Calculated properties

formula; space group; system; theory; remark; result; experiment
InAlO3(11-20); R3c; 5.1-Å-thick slab; DFT (r2SCAN); -; γ_surf 1.39 J/m2; -
ScNbB3(001); Cmcm; 9.3-Å-thick slab; r²SCAN+D3(BJ); -; electronic density of states near the Fermi level (within about 0.2 eV) 0.345 states/eV per atom; -
SrIrCoB2; I-4m2; -; HSE12s; -; electronic density of states near the Fermi level (within about 0.2 eV) 0.050 states/eV per atom; -
LaPt6Ge3Si; P-6m2; neutral Ge vacancy, 33-atom cell, from the pure elements; PET-MAD-S 1.6 (machine-learned potential); -; defect formation energy 1.00 eV; -
YBiO2I2; P4mm; 2D sheet, 1L nanosheet; r²SCAN+D3(BJ); -; enthalpy of formation -2.14 eV/atom; -
MnSi2 (manganese disilicide); -; slab cut parallel to the (001) plane, thickness ≈ 15 Å, Ge substituted for the outermost Si; DFT (r2SCAN); -; magnetic moment per atom 0.50 μ_B/atom; -
GdRu3B2; P6/mmm; neutral vacancy on the boron sublattice, 36-atom cell, chemical potentials of the pure elements; DFT (r2SCAN); doubtful: it includes the strain energy of another functional's geometry; defect formation energy 2.29 eV; -
SrZnO2 (strontium zincate); Pna21; (010) surface plane, 10.8-Å-thick slab; hybrid DFT (HSE06); -; theoretical energy band gap 3.44 eV; SrZnO2 (Pnma): band gap = 3.95 eV (nanostructure, optical absorption edge)
InAl3P2Sb2; Cmm2; Si substituting for Sb, 1 in 8; DFT (r2SCAN); -; ΔE_sub 1.16 eV; -
Ni5SiSe2; I4/mmm; -; r²SCAN+D3(BJ); -; average volume per atom 13.7 Å³ per atom; -
V3RuRh4; Amm2; titanium incorporated on the vanadium sublattice (site 1 of 3), substituted fraction x = 1/12; DFT (PBEsol); -; "electronic density of states near the Fermi level (within about 0.4 eV) 1.011 states/eV per atom; spin polarisation in the vicinity of the Fermi level -0.21 %; total spin magnetic moment of the cell 0.880 Bohr magnetons; maximum spin magnetic moment on a single atom 0.231 Bohr magnetons"; -
phi-AgIn2; I4/mcm; tantalum incorporated on the silver sublattice, substituted fraction x = 1/8; DFT (r2SCAN); -; electronic density of states near the Fermi level (within about 0.4 eV) 0.451 states/eV per atom; -
CaYPd4Al2(11-20); P-6m2; 6.5-Å-thick slab; hybrid DFT (HSE06); doubtful: it includes the strain energy of another functional's geometry; γ_surf 1.23 J/m2; -
SnGe2Si4; Imm2; neutral antisite silicon on the germanium sublattice (next to 2 Ge and 2 Sn), 28-atom cell, chemical potentials of the pure elements; DFT (LDA); -; defect formation energy 0.08 eV; -
Nb5Si3 (pentaniobium trisilicide); Fmmm; titanium incorporated on the niobium sublattice (11-fold site), substituted fraction x = 1/20; DFT (r2SCAN); -; ΔE_sub -0.24 eV; -
CaYSn2; P4/mmm; lanthanum incorporated on the yttrium sublattice, with 25% lanthanum; PBEsol+D3(BJ); -; electronic density of states near the Fermi level (within about 0.4 eV) 0.568 states/eV per atom; -
TaSn(001); P213; 5.4-Å-thick slab; hybrid DFT (HSE06); doubtful; WF 3.96 eV; -
TaMnIr2; P4/mmm; iron incorporated on the iridium sublattice, substituted fraction x = 1/16; DFT (PBEsol); doubtful: it relaxed to a cell whose proportions differ from the given one's by over 8%; "electronic density of states near the Fermi level (within about 0.4 eV) 0.779 states/eV per atom; spin polarisation in the vicinity of the Fermi level -23.44 %; total spin magnetic moment of the cell 13.37 Bohr magnetons; maximum spin magnetic moment on a single atom 2.214 Bohr magnetons"; -
Ba2CaNbO6(010); C2/m; 11.9-Å-thick slab; DFT (r2SCAN); -; electronic density of states near the Fermi level (within about 0.2 eV) 0.948 states/eV per atom; -
Ba2MgF6; P-3m1; -; HSE12+SOC; -; conduction-band effective mass 0.83 m0; -
FeCo5Ni6; Immm; -; DFT (PBEsol); -; "electronic density of states near the Fermi level (within about 0.4 eV) 1.082 states/eV per atom; spin polarisation in the vicinity of the Fermi level -66.12 %; maximum spin magnetic moment on a single atom 2.693 Bohr magnetons"; -
YCuSTe(010); P21/c; 11.0-Å-thick slab; HISS+SOC; -; theoretical energy band gap 1.27 eV; -
SnGe2(110); Imma; 11.9-Å-thick slab passivated with hydrogen; optB88-vdW; doubtful: it includes the strain energy of another functional's geometry; excess energy per unit surface area vs. the bulk and free H2 molecules 0.497 J/m2; -
WCr3; Fm-3m; -; DFT (PBEsol); doubtful; average electron speed at the Fermi level 3.111 10⁵ m/s; -
In8AlGaP6Sb4; C2; -; DFT (r2SCAN); -; enthalpy of formation -0.29 eV/atom; -
TaW3Se6Te2; P3m1; phosphorus incorporated on the selenium sublattice (site 6 of 6), substituted fraction x = 1/18; r²SCAN+D3(BJ); -; electronic density of states near the Fermi level (within about 0.4 eV) 0.305 states/eV per atom; -
Ga3P2As; P3m1; neutral As-on-Ga antisite (site 4 of 6), 48-atom cell; BLYP+D3(BJ); -; theoretical energy separation between the highest filled and lowest empty states 0.168 eV; -
TiNi; Cmcm; -; DFT (PBEsol); -; average volume per atom 13.1 Å³ per atom; TiNi (P21/m): volume = 13.73 Å³/atom (diffraction)
HfCu2Al; P63/mmc; Ge substituting for Al, 1 in 8; r²SCAN+SOC; -; electronic density of states near the Fermi level (within about 0.4 eV) 0.325 states/eV per atom; -
rhombohedral lanthanum gallium oxide; -; phosphorus incorporated on the oxygen sublattice, with 16.7% phosphorus; hybrid DFT (HSE06); -; "theoretical widest gap in the density of states around EF 1.009 eV; theoretical energy separation between the highest filled and lowest empty states 0.299 eV; total spin magnetic moment of the cell 1 Bohr magnetons; maximum spin magnetic moment on a single atom 0.503 Bohr magnetons"; undoped LaGaO3 (Pnma): band gap = 4.4 eV
Fe6CoGe; C2/m; -; DFT (r2SCAN); -; "electronic density of states near the Fermi level (within about 0.4 eV) 0.496 states/eV per atom; spin polarisation in the vicinity of the Fermi level -31.42 %; maximum spin magnetic moment on a single atom 2.947 Bohr magnetons"; -
MgLa2CoO6; R-3; -; r²SCAN+rVV10; -; "theoretical widest gap in the density of states around EF 0.769 eV; theoretical energy separation between the highest filled and lowest empty states 0.719 eV"; -